IrCoAl₂ (P4/mmm, #123) (+1% biaxial strain in the (001) plane) was studied in PBEsol+DMFT, where its largest persistent d-electron local moment in the paramagnet equals 0.235 Bohr magnetons, its largest instantaneous d-electron local moment equals 1.346 Bohr magnetons and its mass enhancement factor equals 1.478. Ti5Ga6 (Cmmm) was studied in DFT-r2SCAN, where its mass density equals 6.280 g/cm³, its nearest-neighbor distance averaged over all atoms equals 2.582 Å, its unit-cell parameter a equals 4.071 Å, its b-axis lattice constant equals 27.93 Å, its c-axis length equals 3.059 Å and its Ga-site bond distance averaged over the first neighbor shell equals 2.498 Å. N (R3̄c, #167) (at 0.5 GPa) was studied in HSE06+D3 (remark: doubtful: the pseudopotential, basis or grid may have caused an error), where its calculated minimum direct band gap equals 9.334 eV. Measurements on N2 (Pa-3) find an optical gap of 8.5 eV (film, 6 K, VUV absorption). Within rVV10, Ti₂TaSe₂Te₄ (P3m1, #156) is found to have a mean density of states in a window of roughly ±0.2 eV centred on EF of 0.808 states/eV per atom. Within OFR2, NbS₂ (R3̄m, #166) is found to have a mean density of states in a window of roughly ±0.2 eV centred on EF of 0.640 states/eV per atom and an average vF of 4.157 10⁵ m/s. Ni₂Cu₂Al₃ (I4mm, #107) was studied in DFT-PBEsol, where its volume per atom equals 12 A^3/atom. Ni₂In₃ (P3̄m1, #164) (-2.4% uniaxial strain along [0001]) was studied in PBEsol+DMFT, where its largest persistent d-electron local moment in the paramagnet equals 0.043 Bohr magnetons, its largest instantaneous d-electron local moment equals 0.952 Bohr magnetons and its mass enhancement factor equals 1.214. Within WC, BaPtO₃ (P6₃/mmc, #194) is found to have a formation energy per atom of -1.7 eV per atom.